Simulation summary

| crystal | space group | system | functional | V/N [Å^3/atom] | lab value |
|---|---|---|---|---|---|
| OsCo | Pm-3m | - | PET-OMat-S (machine-learned potential) | 12.6 | - |
| CaCu2O2 | I41/amd | +1% biaxial strain in the (001) plane | PET-OMat-S+D3(BJ) (machine-learned potential) | 13.0 | - |
| Rb2PdC2 | P-3m1 | (0001) plane strained biaxially by -0.75% | PBE | 26.9 | unstrained Rb2PdC2 (P-3m1): volume 26.30 Å³/atom (diffraction) |
| AgNi | P4/mmm | uniaxial strain ε = -2.4% along [001] | PBEsol | 13.4 | - |
| Al8P3As2Sb3 | P3m1 | - | PBE | 24.8 | - |
| hexagonal GaN | - | at 7.5 GPa | Tersoff (force field) | 11.0 | GaN (P63mc) at ambient pressure: volume 11.52 Å³/atom (diffraction) |
| NbPS | Immm | +1% uniaxial strain along [100] | PBEsol | 15.8 | unstrained NbPS (Immm): volume 16.08 Å³/atom (diffraction) |
| Mn2Ni4ZnGe | C2/m | uniaxial strain ε = +1.2% along [001] | MACE-MPA-0 (machine-learned potential) | 12.2 | - |
| SnSSe | P63mc | - | rev-vdW-DF2 | 24.3 | - |
| Zn4S3Se | P3m1 | -2% uniaxial strain along [11-20] | PET-OMat-S (machine-learned potential) | 20.8 | - |
| MgCd2PAs | P3m1 | - | PET-MAD-S 1.6 (machine-learned potential) | 21.5 | - |
| Ir2CoNi5Si8 | Pm | +1% uniaxial strain along [010] | PBE | 12.9 | - |
| cubic perovskite AlBiO3 | - | at 10 GPa | r2SCAN | 10.2 | - |
| Cd6S3Se2Te | P3m1 | (0001) plane strained biaxially by -0.75% | SevenNet-l3i5 (machine-learned potential) | 28.8 | - |
| ordered In0.5Ga0.5Te | I4/mcm | optimized at 4 GPa from an initial I4/mcm cell | LDA | 24.9 | - |
| ordered Na0.8Li0.2Br | I4/mmm | uniaxial strain ε = +1% along [001] | PBE | 26.5 | - |